With r2SCAN, we obtain for LiO3 (Imm2) (+2.4% shear strain between [010] and [100]) a D(E) averaged from about 0.2 eV below to about 0.2 eV above EF of 0.188 states/eV per atom, an average Fermi velocity of 3.543 10⁵ m/s, an E_strain of 0.592 meV atom⁻¹ and a shear stress σs of 0.842 GPa.
With HSE06, we obtain for digallium trisulfide (Cm) (uniaxially strained by +1.6% along [001], zero transverse strain) a theoretical Eg^dir of 2.590 eV. As measured, unstrained Ga2S3 (α, monoclinic, Cc) has an optical gap of 3.44 eV.
With MS0, we obtain for F2 Ga1 Mo1 O1 (P4/mmm) (remark: doubtful: it includes the strain energy of another functional's geometry) a formation energy of -1.43 eV/atom.
With SevenNet-l3i5 (machine-learned potential), we obtain for N2 Se1 Sn2 (P63/mmc) (remark: without LO-TO splitting) a top zone-centre optical mode of 497 cm⁻¹.
With LDA, we obtain for Mn3 Se4 (Fd-3m) (remark: doubtful: it includes the strain energy of another functional's geometry) a formation energy of -0.16 eV/atom.
Calculations on Bi2GaS4I (C2/m) with PET-MAD-S 1.6 (machine-learned potential) yield a formation energy of -0.57 eV/atom.
Calculations on Y3Co7Pt2 (R-3m) with r²SCAN+rVV10 (remark: doubtful: it includes the strain energy of another functional's geometry) yield a formation energy of -0.31 eV/atom.
With PET-OMat-S+D3(BJ) (machine-learned potential), we obtain for Cd2 Se1 Te3 Zn2 (Amm2) a bulk modulus B0 of 46 GPa.
With PBEsol, we obtain for Se4 V5 (I4/m) (+2.25% equibiaxial strain in (001), other strain components zero) (remark: doubtful: the average over energy may be far from the value at the Fermi level itself, and can even change the other way) a D(E) averaged from about 0.2 eV below to about 0.2 eV above EF of 0.726 states/eV per atom.
Calculations on In1 O6 Pb1 Sb1 Sr1 (F-43m) with CAM-B3LYP yield a theoretical bandgap energy of 6.30 eV.
Calculations on Cr1 Ra1 S2 (P4/nmm) (+4.5% equibiaxial strain in (001), other strain components zero) with LDA yield a total magnetic moment per atom of 0.99 μB/atom.
Calculations on NiCu3Ru5 (Imm2) (+1% biaxial strain in the (001) plane, other dimensions held) with r2SCAN yield a D(E) averaged from about 0.2 eV below to about 0.2 eV above EF of 0.958 states/eV per atom, an E_strain of 4.272 meV atom⁻¹ and a mean in-plane stress σ∥ (positive = tensile) of 5.487 GPa.
With rev-vdW-DF2, we obtain for Nb2 S5 Se3 V2 (Pm) (ferromagnetic (001) sheets with alternating magnetization) a total magnetic moment per atom of 0.02 μB/atom.
With HISS, we obtain for Al2 Ba3 Ge2 (Immm) a theoretical bandgap energy of 0.00 eV.
With r2SCAN, we obtain for AISe (R3m) (ordered, space group Pm, 50% unlike pairs) a D(E) averaged from about 0.4 eV below to about 0.4 eV above EF of 0.142 states/eV per atom.
Calculations on Au2 Ge1 S3 (Imm2) with PBEsol yield a reflectance at 589 nm of 32.32 %, an optical constant n at 589 nm of 2.877, a k at 589 nm of 1.405 and a k at 193 nm of 1.833.
Calculations on Ag1 Lu1 S2 (R-3m) with PBEsol (remark: without LO-TO splitting) yield a top zone-centre optical mode of 281 cm⁻¹.
With r2SCAN, we obtain for hafnium(III) nitride (P63/mmc) (initial structure: P63/mmc) (remark: doubtful) an average Fermi velocity of 5.092 10⁵ m/s.
Calculations on Mn2 Pd1 Ti3 (P4/mmm) with PBEsol (remark: doubtful: the average over energy may be far from the value at the Fermi level itself, and can even change the other way) yield a D(E) averaged from about 0.2 eV below to about 0.2 eV above EF of 0.465 states/eV per atom.
With HSE06, we obtain for Yb4SiSe3 (Pmmm) a D(E) averaged from about 0.4 eV below to about 0.4 eV above EF of 0.932 states/eV per atom.
With r2SCAN, we obtain for O1 Pu1 (R-3m) (under uniaxial strain of +0.8% in the [1-100] direction) a maximum atom-resolved spin moment of 5.004 μB.
With vdW-DF-cx, we obtain for N3 Nb1 Sr3 (Cmcm) (lattice parameters set to Ca3NbN3 values) (remark: doubtful) a hole eff. mass (directional harmonic avg.) of 1.414 m_e.
Calculations on Cu1 Mn3 (Pmmn) with r2SCAN (remark: doubtful: it includes the strain energy of another functional's geometry) yield a formation energy of 0.28 eV/atom.
Calculations on B4 Sr1 Ta1 (P6/mmm) with MACE-MPA-0 (machine-learned potential) yield a Hill-averaged shear modulus GH of 153.8 GPa, a Young's modulus (Voigt–Reuss–Hill average) of 360.4 GPa, an elastic tensor component C11 of 390.6 GPa, an elastic tensor component C12 of 71.11 GPa, an elastic tensor component C13 of 85.58 GPa and an elastic tensor component C33 of 380.4 GPa.
Calculations on Au3 In2 Ni4 (C2/m) (-2% biaxial strain parallel to (001)) with HSE03+SOC yield a D(E) averaged from about 0.2 eV below to about 0.2 eV above EF of 0.307 states/eV per atom.
With PBEsol, we obtain for Cu1 Mg2 (P4/mmm) a formation energy of 0.05 eV/atom. When Cu1 Mg2 (Fddd) is measured, the formation enthalpy is -29 kJ/mol, or -0.099 eV per atom (by calorimetry).
With r2SCAN, we obtain for Ag1 Cu2 Sn4 (C2/m) a Debye temperature from elastic constants of 191.3 K.
With LDA, we obtain for Ca1 La1 Se2 (P4/mmm) (+1.5% equibiaxial strain in (001), other strain components zero) a D(E) averaged from about 0.2 eV below to about 0.2 eV above EF of 0.305 states/eV per atom, an average Fermi velocity of 8.069 10⁵ m/s, an E_strain of 6.759 meV atom⁻¹ and a mean in-plane stress σ∥ (positive = tensile) of 2.636 GPa.
Calculations on O1 S1 Sc2 Zr6 (Fm-3m) with PBEsol yield a formation energy of -0.93 eV/atom.
Calculations on Cu1 Zn1 Zr6 (Pm-3) with r2SCAN yield a formation energy of -0.06 eV/atom.
Calculations on ordered CdS0.25Te0.75 (P3m1) with r2SCAN yield an elastic tensor component C33 of 73.76 GPa, an elastic tensor component C44 of 11.92 GPa, a Poisson's ratio from the Hill-averaged bulk and shear moduli of 0.353, a polycrystalline longitudinal sound velocity of 3.360 km s⁻¹, a transverse sound velocity vt of the polycrystalline aggregate of 1.599 km s⁻¹ and a Debye temperature from elastic constants of 167.4 K.
Calculations on Fe2 S2 Tl1 (I4/mmm) with MS-PBEl yield a formation energy of -0.20 eV/atom.